{"formula": "Sc₄Al₃N₇", "sg": "Cm", "xc": "PET-OMat-S (machine-learned potential)", "volume [Å³ per atom]": 10.3}
{"formula": "CoNiGeSi", "sg": "Pm", "case": "ε_[100] = -2.4%, uniaxial", "xc": "PBE", "volume [Å³ per atom]": 12.7}
{"formula": "HfSSe", "sg": "P3m1", "case": "(0001) in-plane biaxial strain of +2%", "xc": "PET-OMAD-S+D3(BJ) (machine-learned potential)", "volume [Å³ per atom]": 21.9}
{"formula": "hexagonal WC", "sg": "P-6m2", "case": "-1.5% biaxial strain in the (0001) plane", "experiment": "unstrained WC (P-6m2): volume = 10.38 Å³/atom (300 K, diffraction)", "xc": "PBEsol", "volume [Å³ per atom]": 10.1}
{"formula": "zinc-blende InN", "case": "P = 4.5 GPa", "experiment": "InN (P63mc) at ambient pressure: volume = 15.39 Å³/atom (diffraction)", "xc": "r2SCAN+D3(BJ)", "volume [Å³ per atom]": 15.0}
{"formula": "monoclinic Ga2S3", "sg": "Cc", "experiment": "volume = 21.34 Å³/atom (294 K, diffraction)", "xc": "PBE", "volume [Å³ per atom]": 22.9}
{"formula": "TaMoN", "sg": "P4/nmm", "experiment": "volume = 12.34 Å³/atom (diffraction)", "xc": "PBE", "volume [Å³ per atom]": 12.5}
{"formula": "Ag₃AuCu₂Sn₂", "sg": "Pm", "case": "(010) in-plane biaxial strain of +1.5%", "xc": "PBEsol", "volume [Å³ per atom]": 17.1}
{"formula": "Cd₂MgSeTe₂", "sg": "P3m1", "xc": "PBE", "volume [Å³ per atom]": 33.3}
{"formula": "EuGa3Al", "sg": "I4mm", "xc": "SevenNet-0 (machine-learned potential)", "volume [Å³ per atom]": 21.1}
{"formula": "Cu2AuCl3", "sg": "P-3m1", "xc": "r2SCAN", "volume [Å³ per atom]": 17.9}
{"formula": "CoFe", "sg": "Cmm2", "case": "(010) in-plane biaxial strain of +3%", "experiment": "unstrained CoFe (Pm-3m): volume = 11.66 Å³/atom (diffraction)", "xc": "PBEsol", "volume [Å³ per atom]": 11.3}